DFT results

Task: estimate the B3LYP result for the point defect P_As in ZB InAs (substituted fraction x = 1/16).
Answer: theoretical largest spacing between adjacent energy levels near the Fermi level 0.790 eV and theoretical ε(lowest unoccupied) − ε(highest occupied) 0.790 eV
Experimentally, InAs (F-43m) has a band gap of 0.42 eV (at 2 K, by photoluminescence, on a single crystal).